1. Ce1 In1 Li2 (P4/mmm), P4/mmm order with 67% unlike pairs: DFT (PBEsol) volume 21 Å³ per atom
2. Al2 La1 Lu1 O6 (Imm2): DFT (PBEsol) formation energy -3.4 eV per atom
3. Bi1 Te1 U1 (P4/nmm): hybrid DFT (HSE06) net magnetic moment 0.9 μB per atom [experimental value: saturation moment per atom = 0.7333 μB (single crystal, along c, 2 K, VSM magnetisation against field)]
4. Hf3GaC2 (P63/mmc): BEEF-vdW volume 15 Å³ per atom
5. Pt1 S6 Sn1 Zr1 (P3m1), -0.5% biaxial strain in the (0001) plane: rev-vdW-DF2 hole mass (harmonic mean over directions) 1.192 m_e, energy relative to the unstrained cell 0.647 meV/atom, mean in-plane stress, positive in tension -0.868 GPa
6. Ga2 P1 Ti6 (P-62m): PET-OMat-S (machine-learned potential) (remark: without LO-TO splitting) highest zone-center phonon frequency 428 cm⁻¹
7. Mo2 Pt1 Se4 Te2 (P-6m2): r²SCAN+D3(BJ) formation energy -0.4 eV per atom
8. Ga1 Rh1 Zr1 (P-6m2): vdW-DF-C09 density of states within about 0.2 eV of the Fermi level 0.755 states/eV per atom, mean Fermi velocity 4.480 10⁵ m/s, energy relative to the P-62m structure 97.46 meV/atom
9. 9R-BaSiO₃, +1.5% biaxial strain in the (0001) plane: CHGNet 0.3.0 (machine-learned potential) energy relative to the unstrained cell 4.597 meV/atom, mean in-plane stress, positive in tension 3.988 GPa
10. S5 Se2 Zn7 (C2/m): MACE-MPA-0 (machine-learned potential) volume 17 Å³ per atom
11. Ba2 Cd1 Sb2 (Cmc2₁): SevenNet-l3i5 (machine-learned potential) lowest optical phonon at the zone centre (negative if imaginary) 32.64 cm⁻¹
12. Fe1 O6 Sc2 Sr1 (R-3): PET-OMat-S (machine-learned potential) elastic constant C11 219.7 GPa, elastic constant C12 83.89 GPa, elastic constant C13 34.72 GPa, elastic constant C33 199.0 GPa, elastic constant C44 -8.71 GPa
13. beta-CuCNS (R3m), +1.6% uniaxial strain along [11-20]: DSH computed band gap 4.7 eV [experimental value: unstrained CuCNS (beta, hexagonal (rhombohedral), R3m): band gap = 3.6 eV (powder, UV-visible absorption)]
14. P4 Pt4 Zr3 (I-42m): HISS mean electron effective mass 0.52 electron masses
15. Ir2 Ni1 Pt1 (Pmm2): hybrid DFT (HSE06) (remark: doubtful: it includes the strain energy of another functional's geometry) energy relative to the I-4m2 structure -4.14 meV/atom
16. O6 Sc1 Y3 (R3), +1.6% uniaxial strain along [0001]: hybrid DFT (HSE06) lattice constant a 5.637 Å, lattice constant c 15.04 Å, density 4.907 g/cm³, mean distance to the nearest neighbour 2.167 Å, shortest distance from Sc to its first shell of neighbours 2.101 Å, longest distance from Sc to its first shell of neighbours 2.201 Å
17. C2 Cr2 N3 Ti3 (I4mm): MS1 density of states within about 0.2 eV of the Fermi level 0.228 states/eV per atom, spin polarisation near the Fermi level 7.44 %, largest spin moment on one atom 2.659 μB
18. Bi2 Ge1 Sb2 Te7 (P-3m1): DFT (r2SCAN) (remark: doubtful: it includes the strain energy of another functional's geometry) formation energy -0.2 eV per atom
19. Ag1 B1 C4 N4 (P-43m): DFT (r2SCAN) mean electron effective mass 2.56 electron masses
20. Cd2 Cu1 In1 Se4 (Cm): DFT (PBEsol) volume 26 Å³ per atom
21. Br1 Cs2 N3 (P4/mbm): DFT (r2SCAN) computed smallest direct gap 4.538 eV
22. YGaN2 (P3m1): DFT (r2SCAN) (remark: doubtful) hole mass (harmonic mean over directions) 2.067 m_e
23. CsCl-type ScSb: PET-MAD-S 1.6 (machine-learned potential) volume 24 Å³ per atom [experimental value: ScSb (Fm-3m): volume = 25.14 Å³/atom (diffraction)]
24. As1 Pd1 Ru1 (F-43m): hybrid DFT (HSE06) density of states within about 0.2 eV of the Fermi level 0.337 states/eV per atom, mean Fermi velocity 8.457 10⁵ m/s, shear modulus (Hill average) 80.28 GPa, Young's modulus (Hill average) 213.1 GPa, elastic constant C11 368.4 GPa, elastic constant C12 123.9 GPa
25. Ba1 I1 Lu1 O6 (P312): WC formation energy -1.9 eV per atom
26. Cl1 Ni1 O3 Sr2 (P4/nmm): DFT (PBEsol) formation energy -2.1 eV per atom
27. Cd1 Hf1 K1 S4 Tl1 (I222): DFT (PBEsol) (remark: doubtful) hole mass (harmonic mean over directions) 0.866 m_e
28. Nb1 S1 Te1 (F-43m): mBEEF volume 25 Å³ per atom
29. Fe1 Mg1 Sc2 (P4/mmm), +1% biaxial strain in the (001) plane: AM05 volume 19 Å³ per atom
30. Bi5GeS4 (I4/m): SevenNet-l3i5 (machine-learned potential) shear modulus (Hill average) 9.05 GPa, Young's modulus (Hill average) 25.74 GPa, elastic constant C11 85.66 GPa, elastic constant C12 42.99 GPa, elastic constant C13 31.19 GPa, elastic constant C33 112.6 GPa
31. Lu1 Te2 Tl1 (P6₃/mmc): DFT (PBEsol) shear modulus (Hill average) 21.22 GPa, Young's modulus (Hill average) 53.34 GPa, elastic constant C11 58.43 GPa, elastic constant C12 21.68 GPa, elastic constant C13 25.53 GPa
32. Mn2 Ni3 Pd3 (Pmmm): HISS (remark: doubtful: it relaxed to a cell whose proportions differ from the given one's by over 8%) net magnetic moment 1.5 μB per atom